Q: What does MACE-MPA-0 (machine-learned potential) give for monoclinic LiMnO2 (C2/m) (remark: not the ground state)?
A: The volume is 9.8 Å³/atom.
Measurements on LiMnO2 (Pmmn) find a volume of 9.17 Å³/atom (diffraction).